Relaxed structures from a DFT study of Ba on Ge's site in GeO2 (P42/mnm)

They can include metastable forms and reference structures, such as a clean host or a free molecule. Learned potentials proposed many of the starting structures, and made any amorphous part.

A periodic cell (BaGe31O64, charge +2), relaxed in DD-RSH-CAM with forces of up to 0.13 eV/Å left:
96
Lattice="0 8.8233 -5.7402 8.8233 0 -5.7402 -8.8233 0 -5.7402" pbc="T T T"
O 0.888 7.944 -15.582
O -1.365 7.435 -14.347
Ge 0.113 8.735 -14.209
O 0.851 3.477 -12.897
O -0.84 5.234 -12.902
Ge -2.196 6.633 -12.899
Ge 2.242 6.577 -12.907
O -3.557 7.984 -12.917
O 5.347 7.962 -12.9
O 0.897 7.925 -12.826
O -1.349 3.002 -11.49
O 3.102 3.107 -11.477
Ge 0.035 4.414 -11.482
O 1.397 5.714 -11.48
O -3.073 5.78 -11.487
O 3.11 7.426 -11.482
O -5.803 7.508 -11.479
O -1.345 7.452 -11.483
Ge -4.408 8.812 -11.478
Ge 4.407 8.789 -11.48
O 0.862 3.481 -10.058
O -3.627 3.625 -10.077
O -0.845 5.212 -10.066
Ge -2.203 6.613 -10.077
Ge 2.246 6.579 -10.055
O 0.898 7.925 -10.137
O 5.349 7.971 -10.069
Ge 2.333 2.294 -9.957
Ge -2.373 2.357 -10.01
O 5.257 3.571 -10.029
O -5.309 5.304 -10.045
O 3.571 5.258 -10.045
Ge 6.53 6.493 -9.974
Ge -6.657 6.655 -10.025
O -3.556 7.978 -10.044
O -0.876 1.165 -9.534
Ge 0.097 8.711 -8.751
O -5.742 3.09 -8.665
O -3.104 5.726 -8.672
O -3.133 1.409 -8.596
O 1.446 1.355 -8.571
O 5.703 1.419 -8.634
O -1.416 3.117 -8.585
O 7.411 3.135 -8.627
Ge -8.814 4.41 -8.605
Ge -4.454 4.443 -8.614
Ge 0.024 4.409 -8.619
Ge 4.377 4.452 -8.608
O -7.451 5.72 -8.579
O 1.376 5.722 -8.645
O 5.732 5.741 -8.556
O -5.72 7.448 -8.576
O -1.356 7.379 -8.646
O 3.106 7.45 -8.645
Ge -4.407 8.803 -8.603
Ge 4.415 8.813 -8.617
O 3.096 3.101 -8.55
O 0.885 7.936 -7.378
Ge -2.297 6.485 -7.265
O 3.611 0.845 -7.155
O -5.251 0.874 -7.175
Ge -2.229 2.209 -7.159
Ge -6.498 2.291 -7.249
Ge 6.466 2.374 -7.212
O -3.573 3.563 -7.193
O 0.847 3.556 -7.178
O -0.877 5.233 -7.183
O -5.259 5.251 -7.177
O 3.519 5.309 -7.176
Ge 2.17 6.656 -7.196
O -0.826 0.826 -7.144
Ge 2.212 2.203 -7.143
O 5.197 3.627 -7.144
O -1.303 7.093 -5.756
Ge 0 0.001 -5.741
Ba 8.47 0.341 -5.739
O -7.119 1.325 -5.728
O 1.372 1.345 -5.737
O 5.825 1.345 -5.733
O -3.055 1.353 -5.737
O -1.354 3.053 -5.743
O 3.045 3.073 -5.734
Ge -4.392 4.393 -5.741
Ge 0.013 4.404 -5.744
Ge 4.319 4.506 -5.741
O -3.113 5.719 -5.745
O 1.315 5.802 -5.742
O -0.826 0.824 -4.335
O 3.591 0.84 -4.32
O -5.239 0.876 -4.299
Ge -2.213 2.227 -4.321
Ge 2.192 2.197 -4.324
O 0.84 3.557 -4.303
O -0.875 5.248 -4.309
O 1.393 1.363 -2.88
O -1.132 0.898 -1.948

A periodic cell (BaGe31O64, charge +1, net moment 1 μB), relaxed in DD-RSH-CAM with forces of up to 0.17 eV/Å left:
96
Lattice="0 8.8233 -5.7402 8.8233 0 -5.7402 -8.8233 0 -5.7402" pbc="T T T"
O 0.871 7.672 -15.286
O -1.435 7.463 -14.308
O 0.86 3.6 -12.937
O -0.853 5.269 -12.912
Ge -2.213 6.613 -12.881
Ge 2.23 6.619 -12.904
O -3.597 7.964 -12.891
O 0.833 7.993 -12.882
O 5.247 7.95 -12.935
O 1.475 1.581 -11.494
O -1.326 3.018 -11.484
Ge -0.003 4.397 -11.485
Ge 4.39 4.438 -11.483
O -3.051 5.742 -11.475
O 5.726 5.737 -11.478
O 1.364 5.77 -11.484
O -5.83 7.479 -11.473
O -1.367 7.473 -11.479
O 3.061 7.472 -11.48
O 7.104 7.466 -11.468
O -5.211 5.195 -10.074
O -0.846 5.269 -10.051
Ge -2.193 6.621 -10.067
Ge 2.213 6.601 -10.059
O -3.574 7.97 -10.065
O 0.832 7.994 -10.08
Ge -2.171 2.174 -10.023
Ge 2.243 2.285 -10.049
O -3.529 3.517 -10.044
O 0.858 3.588 -10.035
O 5.269 3.585 -10.049
O 3.574 5.272 -10.028
Ge -6.459 6.481 -10.013
O 5.236 7.948 -10.022
Ge 6.504 6.537 -9.946
O -0.905 0.884 -9.826
O -3.082 5.73 -8.666
Ge -4.407 0.025 -8.598
O -3.096 1.384 -8.575
O 1.359 1.369 -8.603
O 5.722 1.383 -8.649
O -5.74 3.078 -8.633
O -1.372 3.106 -8.58
O 3.07 3.065 -8.598
O 7.447 3.105 -8.647
Ge -4.392 4.367 -8.607
Ge -0.005 4.416 -8.613
Ge 4.423 4.359 -8.618
Ge 8.805 4.415 -8.613
O -7.41 5.721 -8.59
O 1.408 5.706 -8.624
O 5.727 5.717 -8.551
O -5.701 7.425 -8.604
O 3.112 7.415 -8.63
O -1.379 7.456 -8.623
Ge -0.094 0.097 -8.473
O 1.13 7.939 -7.675
Ge -2.313 6.541 -7.259
O 3.564 0.842 -7.178
O -5.286 0.856 -7.183
Ge 2.202 2.191 -7.176
Ge 6.647 2.174 -7.203
Ge -6.578 2.291 -7.194
Ge -2.239 2.251 -7.168
O 5.289 3.513 -7.18
O -3.547 3.591 -7.177
O 0.848 3.588 -7.166
O -5.243 5.279 -7.197
O -0.848 5.331 -7.169
Ge 2.35 6.465 -7.212
O -0.89 0.895 -7.087
O 3.612 5.194 -7.149
O 1.34 5.829 -5.752
Ge -4.409 0.038 -5.742
Ge 0.006 0.002 -5.742
Ge 4.419 0.008 -5.74
O 5.803 1.316 -5.741
O -3.093 1.4 -5.744
O 1.353 1.372 -5.745
O 3.074 3.046 -5.749
O -5.689 3.142 -5.747
O -1.384 3.108 -5.742
Ge 4.492 4.321 -5.742
Ge -0.027 4.411 -5.744
Ba 0.264 8.505 -5.748
O -0.894 0.895 -4.401
O -5.288 0.848 -4.31
O 3.564 0.849 -4.306
Ge -2.244 2.249 -4.318
Ge 2.21 2.212 -4.324
O 0.853 3.611 -4.326
O -0.858 5.327 -4.308
Ge -0.078 0.12 -3.014
Ge -4.407 0.015 -2.886
O 1.349 1.429 -2.914
O -0.904 0.895 -1.664

A periodic cell (BaGe31O64, charge -2), relaxed in DD-RSH-CAM with forces of up to 0.21 eV/Å left:
96
Lattice="0 8.8233 -5.7402 8.8233 0 -5.7402 -8.8233 0 -5.7402" pbc="T T T"
O 0.951 7.918 -15.481
O -1.387 7.422 -14.34
Ge 0.025 8.821 -14.26
O 0.839 3.54 -12.925
O -0.857 5.25 -12.898
Ge -2.201 6.62 -12.911
Ge 2.22 6.595 -12.911
O -3.561 7.966 -12.907
O 0.859 7.958 -12.851
O 5.29 7.971 -12.915
O -1.336 3.014 -11.48
O 3.121 3.145 -11.48
Ge -4.44 4.445 -11.48
Ge 0.004 4.392 -11.48
Ge 4.384 4.394 -11.48
O 1.367 5.74 -11.48
O 5.624 5.66 -11.48
O -3.068 5.764 -11.48
O -1.363 7.446 -11.48
O 3.079 7.444 -11.48
O -5.793 7.482 -11.48
Ge -4.434 8.817 -11.48
Ge 0 8.819 -11.479
Ge 4.432 8.81 -11.48
O -3.586 3.571 -10.064
O -5.285 5.273 -10.051
O -0.857 5.25 -10.062
O -3.561 7.966 -10.053
O 0.86 7.958 -10.107
Ge 2.271 2.235 -10.035
Ge -2.243 2.258 -9.97
O 0.839 3.54 -10.034
O 5.235 3.556 -10.035
O 3.536 5.255 -10.026
Ge 6.546 6.501 -10.03
Ge -2.202 6.62 -10.049
Ge 2.22 6.595 -10.049
Ge -6.653 6.655 -10.008
O 5.289 7.971 -10.045
O -0.963 1.091 -9.506
O 5.652 1.424 -8.655
O 7.361 3.207 -8.668
O 3.133 7.424 -8.652
Ge 0.025 8.821 -8.699
O -3.171 1.423 -8.564
O 1.415 1.374 -8.573
O -5.75 3.074 -8.629
O 3.074 3.074 -8.591
O -1.464 3.209 -8.55
Ge -4.438 4.412 -8.608
Ge -0.002 4.405 -8.611
Ge 4.386 4.412 -8.611
O -7.441 5.703 -8.576
O -3.093 5.733 -8.634
O 1.383 5.703 -8.643
O 5.731 5.733 -8.586
O -5.689 7.424 -8.568
O -1.386 7.421 -8.62
Ge -4.405 8.816 -8.604
Ge 4.418 8.816 -8.616
O 0.952 7.917 -7.479
O -5.248 0.837 -7.193
O 3.586 0.852 -7.153
Ge -6.552 2.235 -7.185
Ge -2.225 2.219 -7.164
Ge 2.21 2.206 -7.164
Ge 6.581 2.257 -7.248
O -3.589 3.555 -7.185
O 0.854 3.558 -7.164
O 5.238 3.571 -7.155
O -0.845 5.236 -7.196
O -5.288 5.255 -7.194
O 3.539 5.272 -7.168
Ge -2.277 6.501 -7.19
Ge 2.171 6.654 -7.212
O -0.851 0.847 -7.093
Ba 8.499 0.184 -5.741
O 5.837 1.325 -5.739
O -3.084 1.367 -5.739
O 1.381 1.355 -5.74
O -7.211 1.48 -5.74
O -1.38 3.079 -5.74
O 3.06 3.065 -5.74
Ge 0.001 4.433 -5.74
O 1.325 5.808 -5.739
O -1.504 7.094 -5.74
O -0.851 0.847 -4.386
O -5.248 0.837 -4.287
O 3.585 0.852 -4.326
Ge -2.224 2.219 -4.315
Ge 2.21 2.206 -4.316
O 0.854 3.558 -4.315
O -0.846 5.236 -4.284
O 1.415 1.375 -2.906
Ge -0.002 4.405 -2.868
O -0.964 1.088 -1.97

A periodic cell (BaGe31O64, charge -1, net moment 1 μB), relaxed in DD-RSH-CAM with forces of up to 0.23 eV/Å left:
96
Lattice="0 8.8233 -5.7402 8.8233 0 -5.7402 -8.8233 0 -5.7402" pbc="T T T"
O 0.879 7.936 -15.571
Ge 0.009 4.404 -14.338
O -1.38 7.408 -14.323
Ge 0.011 8.805 -14.276
Ge 4.411 8.807 -14.338
O 0.845 3.528 -12.919
O -0.863 5.232 -12.893
Ge -2.21 6.614 -12.902
Ge 2.22 6.594 -12.916
O -3.562 7.961 -12.902
O 0.857 7.957 -12.871
O 5.288 7.969 -12.916
O -1.353 3.007 -11.483
O 3.136 3.149 -11.474
Ge 0.015 4.397 -11.477
Ge -4.479 4.472 -11.456
O 1.375 5.731 -11.488
O 5.66 5.673 -11.472
O -3.078 5.765 -11.472
O -1.359 7.445 -11.476
O 3.083 7.438 -11.488
O -5.798 7.483 -11.477
Ge -4.433 8.81 -11.473
Ge 4.417 8.797 -11.477
O -3.591 3.581 -10.059
O -0.857 5.24 -10.061
Ge 2.241 6.573 -10.057
O 0.889 7.924 -10.148
Ge 2.287 2.237 -10.027
Ge -2.269 2.263 -9.955
O 0.839 3.531 -10.04
O 5.248 3.561 -10.018
O -5.294 5.286 -10.033
O 3.552 5.26 -10.035
Ge 6.572 6.52 -10.024
Ge -2.204 6.613 -10.046
Ge -6.682 6.673 -10.02
O -3.556 7.965 -10.041
O 5.285 7.973 -10.041
O -1.013 1.014 -9.548
O 3.114 7.431 -8.65
Ge 0.101 8.718 -8.748
O -3.178 1.428 -8.556
O 1.407 1.369 -8.582
O 5.684 1.419 -8.621
O -5.752 3.07 -8.622
O 3.074 3.082 -8.587
O 7.389 3.135 -8.625
O -1.44 3.172 -8.555
Ge -4.433 4.421 -8.603
Ge 0.003 4.399 -8.611
Ge 4.373 4.438 -8.615
O -7.459 5.725 -8.582
O -3.079 5.743 -8.622
O 1.383 5.702 -8.649
O 5.73 5.738 -8.585
O -1.356 7.417 -8.625
O -5.733 7.45 -8.581
Ge 4.417 8.812 -8.612
O 0.928 7.892 -7.433
O -5.239 0.837 -7.187
O 3.584 0.854 -7.153
Ge -6.524 2.234 -7.177
Ge -2.223 2.214 -7.157
Ge 2.201 2.202 -7.163
Ge 6.469 2.347 -7.202
O -3.574 3.562 -7.183
O 0.853 3.552 -7.162
O -0.846 5.229 -7.188
O -5.275 5.264 -7.195
O 3.529 5.285 -7.165
Ge -2.248 6.509 -7.174
Ge 2.178 6.637 -7.206
O -0.857 0.849 -7.103
O 5.2 3.613 -7.145
Ge -0.008 0 -5.756
Ba 8.469 0.325 -5.805
O 1.372 1.349 -5.737
O 5.813 1.343 -5.745
O -3.074 1.36 -5.728
O -7.178 1.462 -5.732
O -1.371 3.065 -5.728
O 3.051 3.07 -5.734
Ge -4.411 4.397 -5.743
Ge 0.005 4.423 -5.733
O 1.33 5.79 -5.736
O -1.471 7.151 -5.728
O -5.226 0.848 -4.276
O -0.835 0.827 -4.348
O 3.58 0.849 -4.323
Ge -2.232 2.22 -4.311
Ge 2.206 2.197 -4.309
O 0.85 3.546 -4.302
O -0.858 5.215 -4.275
O 1.41 1.345 -2.893
O -0.985 1.035 -2.001

A periodic cell (BaGe31O64, net moment 2 μB), relaxed in DD-RSH-CAM with forces of up to 0.14 eV/Å left:
96
Lattice="0 8.8233 -5.7402 8.8233 0 -5.7402 -8.8233 0 -5.7402" pbc="T T T"
O 0.98 7.809 -15.315
O -1.411 7.45 -14.32
Ge -0.035 8.819 -14.271
O 0.861 3.571 -12.929
O -0.851 5.258 -12.908
Ge -2.208 6.614 -12.907
Ge 2.209 6.608 -12.894
O -3.602 7.974 -12.9
O 5.252 7.981 -12.923
O 0.847 7.971 -12.848
O 1.383 1.74 -11.475
O -1.318 3.023 -11.482
O 3.093 3.098 -11.477
Ge -4.356 4.36 -11.459
Ge -0.009 4.405 -11.476
Ge 4.401 4.432 -11.487
O 5.693 5.698 -11.478
O -3.056 5.756 -11.479
O 1.357 5.754 -11.466
O 7.276 7.35 -11.485
O -5.84 7.501 -11.49
O -1.382 7.469 -11.483
O 3.066 7.458 -11.468
Ba -8.477 8.629 -11.547
Ge -0.009 8.821 -11.501
O 5.24 3.557 -10.053
O -5.239 5.255 -10.065
Ge -2.216 6.62 -10.057
Ge 2.22 6.607 -10.052
O -3.6 7.978 -10.066
O 0.819 7.998 -10.086
Ge -2.159 2.157 -10.025
O -3.529 3.548 -10.04
O 0.876 3.587 -10.019
O 3.555 5.246 -10.029
O -0.851 5.264 -10.043
Ge -6.582 6.566 -9.958
Ge 6.561 6.59 -10.038
O 5.243 7.97 -10.03
Ge 2.293 2.312 -9.941
O -0.884 0.894 -9.818
O 5.683 1.398 -8.661
O -5.732 3.093 -8.671
O 7.421 3.124 -8.658
O -1.42 7.476 -8.65
Ge 4.4 0.001 -8.608
O -3.111 1.376 -8.584
O 1.386 1.412 -8.58
O -1.383 3.099 -8.584
Ge -4.384 4.42 -8.613
Ge -0.019 4.409 -8.599
Ge 4.459 4.406 -8.615
O -7.395 5.647 -8.553
O 1.411 5.703 -8.625
O 5.749 5.747 -8.599
O -3.076 5.758 -8.623
O -5.664 7.396 -8.555
O 3.123 7.409 -8.623
O 3.109 3.098 -8.548
O 0.926 7.763 -7.709
Ge -6.537 2.324 -7.269
O -5.332 0.858 -7.176
O 3.558 0.852 -7.162
Ge -2.23 2.223 -7.18
Ge 6.624 2.195 -7.212
O 5.295 3.55 -7.167
O -3.581 3.553 -7.186
O 0.857 3.586 -7.156
O -5.268 5.245 -7.178
O -0.856 5.285 -7.187
Ge 2.341 6.477 -7.196
Ge -2.282 6.59 -7.181
O -0.865 0.861 -7.133
Ge 2.206 2.204 -7.146
O 3.619 5.222 -7.147
O -3.106 1.381 -5.754
O -1.392 3.09 -5.755
Ge -4.425 0.021 -5.743
Ge 4.432 0.005 -5.736
O 5.794 1.341 -5.741
O 1.35 1.369 -5.74
O 3.073 3.056 -5.735
Ge -0.026 4.425 -5.743
O 1.335 5.828 -5.747
O -0.903 0.899 -4.419
O 3.551 0.848 -4.307
O -5.327 0.852 -4.313
Ge -2.253 2.247 -4.327
Ge 2.195 2.204 -4.33
O 0.848 3.575 -4.328
O -0.845 5.285 -4.303
Ge -0.139 0.09 -3.026
Ge 4.407 0.006 -2.871
O 1.358 1.4 -2.892
Ge -0.009 4.415 -2.878
O -0.95 0.939 -1.722

A periodic cell (BaGe31O64), relaxed in HSE06 with forces of up to 0.18 eV/Å left:
96
Lattice="0 8.8233 -5.7402 8.8233 0 -5.7402 -8.8233 0 -5.7402" pbc="T T T"
O 0.943 7.79 -15.317
O -1.415 7.488 -14.329
O 0.854 3.616 -12.942
O -0.863 5.283 -12.918
Ge -2.213 6.625 -12.909
Ge 2.213 6.613 -12.907
O -3.593 7.966 -12.898
O 0.835 7.987 -12.888
O 5.21 7.97 -12.94
O 1.416 1.652 -11.489
O -1.333 3.039 -11.483
Ge -0.013 4.409 -11.483
Ge 4.391 4.432 -11.482
O -3.055 5.747 -11.48
O 1.347 5.771 -11.482
O 7.168 7.406 -11.476
O -5.811 7.47 -11.479
O -1.37 7.484 -11.481
O 3.052 7.476 -11.483
Ba -8.436 8.443 -11.482
Ge 0.004 8.82 -11.483
O -5.205 5.205 -10.072
Ge -2.206 6.628 -10.05
Ge 2.21 6.61 -10.058
O -3.586 7.968 -10.064
O 0.836 7.988 -10.077
Ge -2.165 2.166 -10.033
Ge 2.225 2.302 -10.046
O -3.52 3.522 -10.038
O 0.853 3.613 -10.024
O 5.263 3.558 -10.037
O -0.861 5.282 -10.047
O 3.552 5.267 -10.024
Ge -6.475 6.475 -10.005
Ge 6.517 6.595 -10.036
O 5.207 7.97 -10.023
O -0.881 0.88 -9.888
Ge -4.424 0.022 -8.604
Ge 4.399 0.019 -8.621
O -3.088 1.364 -8.586
O 1.339 1.395 -8.6
O -5.745 3.081 -8.63
O -1.364 3.09 -8.586
O 3.073 3.076 -8.598
Ge -4.382 4.385 -8.601
Ge -0.02 4.425 -8.604
Ge 4.438 4.381 -8.624
Ge 8.801 4.424 -8.621
O -7.416 5.703 -8.597
O -3.077 5.749 -8.628
O 1.4 5.709 -8.623
O 5.742 5.744 -8.593
O -5.709 7.423 -8.602
O 3.12 7.416 -8.629
O -1.394 7.484 -8.624
Ge -0.1 0.094 -8.496
O 1.036 7.882 -7.647
O -5.306 0.853 -7.178
O 3.541 0.861 -7.178
Ge -2.243 2.244 -7.171
Ge 2.196 2.206 -7.174
Ge 6.658 2.164 -7.192
Ge -6.596 2.305 -7.187
O 5.302 3.52 -7.186
O -3.558 3.561 -7.187
O 0.855 3.587 -7.161
O 3.618 5.204 -7.153
O -5.267 5.271 -7.2
O -0.85 5.308 -7.175
Ge 2.348 6.475 -7.22
Ge -2.303 6.597 -7.18
O -0.897 0.898 -7.096
Ge -4.416 0.033 -5.742
Ge 4.414 0.013 -5.742
O 5.784 1.332 -5.742
O -3.1 1.386 -5.743
O 1.34 1.37 -5.744
O -5.68 3.142 -5.744
O -1.386 3.1 -5.742
O 3.076 3.055 -5.745
Ge 4.499 4.324 -5.742
Ge -0.033 4.416 -5.742
O -3.142 5.68 -5.74
O 1.353 5.812 -5.746
O -0.898 0.897 -4.389
O -5.307 0.85 -4.31
O 3.541 0.863 -4.307
Ge -2.244 2.243 -4.314
Ge 2.199 2.213 -4.316
O 0.857 3.593 -4.327
O -0.853 5.306 -4.307
Ge -0.093 0.101 -2.989
O -3.089 1.363 -2.898
O 1.335 1.415 -2.896
O -1.364 3.088 -2.899
O -0.88 0.881 -1.597

A periodic cell (BaGe31O64, net moment 2 μB), relaxed in HSE06:
96
Lattice="0 8.8233 -5.7402 8.8233 0 -5.7402 -8.8233 0 -5.7402" pbc="T T T"
O 0.895 7.924 -15.596
Ge -4.397 8.816 -14.351
O -1.35 7.417 -14.333
Ge 0.077 8.739 -14.242
O 0.835 3.513 -12.913
O -0.858 5.239 -12.893
Ge -2.2 6.606 -12.908
Ge 2.227 6.587 -12.902
O -3.551 7.957 -12.912
O 5.305 7.978 -12.909
O 0.886 7.928 -12.84
O -1.362 3.021 -11.47
O 3.113 3.147 -11.473
Ge 0.014 4.4 -11.475
Ge 4.397 4.41 -11.479
Ge -4.461 4.454 -11.466
O 1.366 5.733 -11.467
O 5.659 5.694 -11.471
O -3.076 5.758 -11.477
O -1.349 7.449 -11.478
O 3.081 7.448 -11.466
O -5.794 7.481 -11.49
Ge -4.418 8.816 -11.481
Ge 4.415 8.799 -11.475
Ba -0.432 0.396 -11.427
O -0.857 5.246 -10.051
O 0.852 7.961 -10.096
Ge 2.285 2.214 -10.038
Ge -2.339 2.332 -9.992
O 0.84 3.517 -10.037
O -3.617 3.607 -10.049
O 5.244 3.562 -10.045
O -5.302 5.292 -10.043
O 3.538 5.273 -10.016
Ge 6.594 6.52 -10.035
Ge -2.197 6.613 -10.049
Ge 2.211 6.602 -10.042
Ge -6.665 6.657 -10.012
O -3.539 7.962 -10.044
O 5.301 7.974 -10.038
O -1.01 1.028 -9.495
O 7.375 3.175 -8.654
O 1.401 1.338 -8.589
O -3.161 1.429 -8.58
O 5.656 1.426 -8.649
O -5.765 3.07 -8.624
O 3.075 3.069 -8.595
O -1.44 3.153 -8.579
Ge -8.818 4.397 -8.601
Ge -4.454 4.441 -8.594
Ge 0 4.389 -8.611
Ge 4.402 4.408 -8.63
O -7.455 5.714 -8.575
O 1.353 5.744 -8.609
O 5.743 5.737 -8.593
O -3.08 5.756 -8.625
O -5.721 7.446 -8.574
O -1.322 7.433 -8.606
O 3.072 7.461 -8.611
Ge -4.405 8.809 -8.601
O 0.909 7.918 -7.401
O -5.232 0.846 -7.194
O 3.579 0.85 -7.153
Ge -6.538 2.237 -7.172
Ge -2.228 2.217 -7.163
Ge 2.21 2.192 -7.168
Ge 6.519 2.301 -7.244
O 0.858 3.542 -7.171
O -3.582 3.57 -7.191
O 5.223 3.589 -7.152
O -0.857 5.22 -7.197
O -5.283 5.271 -7.181
O 3.555 5.259 -7.177
Ge -2.254 6.518 -7.17
Ge 2.263 6.552 -7.177
O -0.848 0.84 -7.131
Ge -0.007 0 -5.757
O 1.33 5.789 -5.751
O 1.368 1.339 -5.739
O -7.185 1.401 -5.749
O -3.083 1.363 -5.747
O 5.798 1.353 -5.732
O -1.374 3.074 -5.747
O 3.057 3.068 -5.737
Ge -0.003 4.408 -5.74
O -1.409 7.15 -5.748
O -0.88 0.871 -4.404
O -5.235 0.833 -4.288
O 3.574 0.849 -4.314
Ge -2.242 2.233 -4.324
Ge 2.206 2.189 -4.311
O 0.852 3.529 -4.305
O -0.841 5.225 -4.287
Ge -0.038 0.031 -3.026
O 1.396 1.308 -2.875
O -0.99 1.044 -1.929

A periodic cell (BaGe31O64), relaxed in DD-RSH-CAM with forces of up to 0.10 eV/Å left:
96
Lattice="0 8.8233 -5.7402 8.8233 0 -5.7402 -8.8233 0 -5.7402" pbc="T T T"
O 0.841 7.845 -15.397
O -1.432 7.484 -14.32
O 0.854 3.623 -12.941
O -0.861 5.277 -12.919
Ge -2.213 6.62 -12.905
Ge 2.202 6.622 -12.913
O -3.595 7.967 -12.896
O 0.82 7.999 -12.9
O 5.204 7.967 -12.938
O 1.441 1.629 -11.498
O -1.331 3.037 -11.483
O 3.136 3.153 -11.487
Ge -0.014 4.411 -11.484
Ge 4.382 4.442 -11.482
O -3.051 5.746 -11.478
O 5.67 5.687 -11.478
O 1.346 5.784 -11.482
O -5.795 7.449 -11.479
O 7.194 7.382 -11.468
O -1.373 7.478 -11.477
O 3.039 7.478 -11.483
Ge 0.003 8.82 -11.483
Ge 2.225 2.302 -10.053
O -5.193 5.196 -10.068
Ge 2.201 6.622 -10.052
O -3.586 7.97 -10.06
O 0.824 8.004 -10.065
Ge -2.151 2.152 -10.036
O -3.517 3.52 -10.037
O 0.856 3.619 -10.026
O 5.259 3.56 -10.041
O -0.858 5.275 -10.043
O 3.546 5.268 -10.016
Ge -6.462 6.451 -10.002
Ge -2.201 6.626 -10.045
Ge 6.517 6.595 -10.034
O 5.201 7.97 -10.024
O -0.873 0.873 -9.913
Ge -4.42 0.024 -8.602
Ge 4.402 0.02 -8.624
O -3.078 1.364 -8.587
O 1.346 1.397 -8.604
O -5.743 3.083 -8.629
O -1.363 3.081 -8.588
O 3.072 3.072 -8.603
Ge -4.374 4.38 -8.599
Ge -0.021 4.422 -8.601
Ge 4.444 4.374 -8.626
Ge 8.799 4.42 -8.623
O -7.426 5.722 -8.61
O 1.383 5.744 -8.604
O 5.741 5.743 -8.596
O -3.072 5.751 -8.622
O -5.744 7.44 -8.621
O 3.102 7.426 -8.615
O -1.397 7.477 -8.621
Ge -0.118 0.105 -8.508
O 0.979 7.982 -7.567
O -5.292 0.854 -7.179
O 3.548 0.858 -7.182
Ge -2.245 2.246 -7.172
Ge 2.197 2.201 -7.179
Ge 6.671 2.151 -7.189
Ge -6.595 2.306 -7.191
O 5.303 3.517 -7.188
O -3.56 3.564 -7.184
O 0.854 3.586 -7.165
O 3.627 5.193 -7.157
O -5.268 5.277 -7.209
O -0.852 5.292 -7.17
Ge 2.372 6.462 -7.223
Ge -2.302 6.599 -7.172
O -0.895 0.896 -7.099
Ge -4.404 0.038 -5.743
Ge 4.412 0.014 -5.741
O 5.787 1.331 -5.743
O -3.092 1.389 -5.743
O 1.345 1.373 -5.747
O -1.389 3.092 -5.742
O 3.077 3.051 -5.747
Ge 4.51 4.313 -5.743
Ge -0.038 4.404 -5.742
O 1.375 5.795 -5.746
Ba 0.46 8.361 -5.744
O -0.896 0.895 -4.386
O -5.292 0.852 -4.315
O 3.547 0.861 -4.306
Ge -2.246 2.245 -4.312
Ge 2.203 2.213 -4.319
O 0.857 3.595 -4.329
O -0.854 5.292 -4.306
Ge -0.105 0.118 -2.976
O -3.082 1.363 -2.897
O 1.339 1.432 -2.905
O -1.363 3.079 -2.897
O -0.873 0.873 -1.571

A periodic cell (BaGe31O64), relaxed in DD-RSH-CAM with forces of up to 0.14 eV/Å left:
96
Lattice="0 8.8233 -5.7402 8.8233 0 -5.7402 -8.8233 0 -5.7402" pbc="T T T"
O 0.952 7.769 -15.258
O -1.425 7.484 -14.325
O 0.85 3.618 -12.943
O -0.858 5.279 -12.918
Ge -2.211 6.623 -12.908
Ge 2.221 6.607 -12.907
O -3.596 7.968 -12.895
O 0.83 7.992 -12.887
O 5.209 7.973 -12.941
O 1.446 1.661 -11.487
O -1.335 3.034 -11.483
Ge -0.015 4.406 -11.483
Ge 4.39 4.433 -11.483
O -3.05 5.746 -11.48
O 5.674 5.679 -11.48
O 1.354 5.772 -11.483
O 7.161 7.376 -11.478
O -5.815 7.464 -11.48
O -1.373 7.477 -11.481
O 3.052 7.47 -11.482
Ba -8.472 8.479 -11.482
Ge 0.006 8.818 -11.482
O -5.196 5.197 -10.074
Ge -2.203 6.626 -10.051
Ge 2.216 6.602 -10.058
O -3.588 7.971 -10.067
O 0.832 7.993 -10.078
Ge -2.168 2.169 -10.025
Ge 2.232 2.31 -10.043
O -3.522 3.523 -10.038
O 0.85 3.614 -10.024
O 5.259 3.562 -10.038
O -0.856 5.279 -10.046
O 3.557 5.262 -10.023
Ge -6.457 6.46 -10.009
Ge 6.511 6.59 -10.035
O 5.206 7.973 -10.023
O -0.902 0.9 -9.843
Ge -4.422 0.023 -8.601
Ge 4.402 0.019 -8.624
O -3.098 1.376 -8.578
O 1.344 1.401 -8.598
O 5.725 1.375 -8.646
O -5.745 3.082 -8.631
O -1.375 3.099 -8.578
O 3.074 3.076 -8.596
O 7.447 3.098 -8.647
Ge -4.378 4.381 -8.599
Ge -0.02 4.422 -8.601
Ge 4.442 4.378 -8.626
Ge 8.801 4.422 -8.624
O -7.405 5.703 -8.6
O -3.077 5.749 -8.63
O 1.412 5.704 -8.62
O 5.741 5.744 -8.592
O -5.704 7.411 -8.605
O 3.121 7.405 -8.626
O -1.401 7.48 -8.627
Ge -0.115 0.109 -8.483
O 1.054 7.871 -7.707
O -5.301 0.851 -7.179
O 3.545 0.856 -7.179
Ge -2.249 2.25 -7.168
Ge 2.197 2.203 -7.174
Ge 6.654 2.168 -7.2
Ge -6.591 2.312 -7.189
O 5.3 3.522 -7.186
O -3.562 3.564 -7.187
O 0.853 3.588 -7.158
O 3.626 5.196 -7.151
O -5.262 5.266 -7.202
O -0.848 5.302 -7.175
Ge 2.364 6.458 -7.216
Ge -2.311 6.591 -7.183
O -0.897 0.898 -7.085
Ge -4.415 0.037 -5.742
Ge 4.417 0.015 -5.742
O 5.79 1.335 -5.742
O -3.101 1.392 -5.743
O 1.347 1.373 -5.744
O 3.078 3.05 -5.745
O -5.678 3.15 -5.744
O -1.392 3.101 -5.742
Ge 4.506 4.318 -5.742
Ge -0.037 4.414 -5.742
O 1.359 5.816 -5.745
O -0.898 0.897 -4.4
O -5.302 0.848 -4.31
O 3.544 0.858 -4.306
Ge -2.25 2.249 -4.317
Ge 2.2 2.211 -4.317
O 0.855 3.596 -4.33
O -0.851 5.301 -4.306
Ge -0.109 0.116 -3.003
O 1.339 1.425 -2.899
O -0.9 0.902 -1.643
